Formula & Space group & System & experiment & Theory & Remark & Result \\
\hline
HfTa3N6 & P21/m & (10-1) surface & - & r2SCAN meta-GGA & - & surface formation energy 1.47 J m⁻² \\
CuO4V & Imma & - & - & r2SCAN+U+rVV10 & - & G 49 GPa; Young modulus 127 GPa \\
Ca4H14Mg3 & P-62m & gap: G0W0, wavelength: 589, thickness: 500 & - & r2SCAN with independent particles and G0W0's gap, where absorption reaches 1 per μm & by direct transitions alone, 0.18 eV above the indirect gap & E(α = 1 μm⁻¹) 5.74 eV \\
S2SeZn3 & Cc & - & - & r2SCAN meta-GGA & - & largest eigenvalue of κ_lat (r2SCAN, phonon BTE, T = 300 K) 19.31 W/(m·K); lattice thermal conductivity enhancement on isotopic purification at 300 K (r2SCAN) 5.1 % \\
ordered CdTe0.8S0.2 & R3m & - & - & r2SCAN+rVV10 & - & largest eigenvalue of κ_lat (r2SCAN, phonon BTE, T = 300 K) 3.23 W/(m·K) \\
Y6FeSb2 & P-62m & - & volume 26.85 Å³/atom (diffraction) & r2SCAN+rVV10 & - & volume per atom 27.2 Å^3/atom \\
Tm5Zn2Te2 & Cmce & (100) surface & - & r2SCAN+rVV10 & - & work function 3.66 eV \\
I4NaSb & P2/c & temperature: 300 & - & Boltzmann equation in r2SCAN+rVV10 & - & mean κ_lat at T = 300 K obtained by solving the phonon Boltzmann equation with r2SCAN force constants 0.60 W/(m·K); r2SCAN BTE phonon thermal conductivity κph in the direction of poorest heat conduction at 300 K 0.35 W/(m·K); lattice thermal conductivity anisotropy ratio κ_max/κ_min at 300 K (BTE, r2SCAN) 2.42; average frequency-normalised phonon linewidth at 300 K (Boltzmann transport, r2SCAN) 4.71 %; ratio of coherence conductivity κc to total lattice thermal conductivity κL at 300 K (BTE with the r2SCAN functional) 16.64 % \\